{"compound": "B2 RuTi", "space_group": "Pm-3m", "method": "DFT (PBE)", "average volume per atom [Å³ per atom]": 14.7, "experiment": "volume = 14.47 Å³/atom (diffraction)"}
{"compound": "LaVO3", "space_group": "R-3c", "system": "+1.5% shear strain between [11-20] and [1-100]", "method": "DFT (PBEsol)", "net spin moment [μB per atom]": 0.40}
{"compound": "monoclinic SnK2Cl6", "method": "DFT (PBEsol)", "remark": "doubtful", "harmonic mean of the directional hole effective masses [m0]": 2.728}
{"compound": "orthorhombic CuLuSrS3", "space_group": "No. 63", "system": "ε_biax = -1.5% in the (001) plane", "method": "DFT (PBE)", "elastic strain energy [meV per atom]": 4.540, "average in-plane stress (tensile positive) [GPa]": -2.166}
{"compound": "Zn2SSe", "space_group": "P3m1", "system": "P3m1 order with 12% unlike pairs", "method": "PET-OMat-S (machine-learned potential)", "average volume per atom [Å³ per atom]": 21.9}
{"compound": "trigonal TiZrS2Se2", "space_group": "No. 156", "system": "ε_biax = -4.5% in the (0001) plane", "method": "PBE+D3(BJ)", "remark": "without LO-TO splitting", "highest phonon wavenumber at q = 0 (without LO–TO splitting) [1/cm]": 378}
{"compound": "wurtzite GaN", "system": "at 4 GPa", "method": "PET-OMAD-S (machine-learned potential)", "average volume per atom [Å³ per atom]": 11.1, "experiment": "GaN (P63mc) at ambient pressure: volume = 11.52 Å³/atom (diffraction)"}
{"compound": "trigonal ZrTi2S6", "space_group": "No. 164", "method": "r2SCAN+D3(BJ)", "average volume per atom [Å³ per atom]": 20.3}
{"compound": "orthorhombic SnPbSSe", "space_group": "No. 38", "system": "at 6 GPa", "method": "WC", "calculated band gap [eV]": 0.26}
{"compound": "Ge3Si", "space_group": "P3m1", "method": "PET-OMAD-S (machine-learned potential)", "average volume per atom [Å³ per atom]": 22.0}
{"compound": "trigonal ordered In0.5Ga0.5As", "space_group": "No. 156", "system": "ε_biax = -0.75% in the (11-20) plane", "method": "PET-MAD-S 1.6 (machine-learned potential)", "elastic strain energy [meV per atom]": 1.049, "average in-plane stress (tensile positive) [GPa]": -0.897}
{"compound": "monoclinic VTi3Si4", "space_group": "No. 6", "system": "at 5 GPa", "method": "DFT (PBEsol)", "density of states within about 0.2 eV of the Fermi energy [states/eV per atom]": 0.518}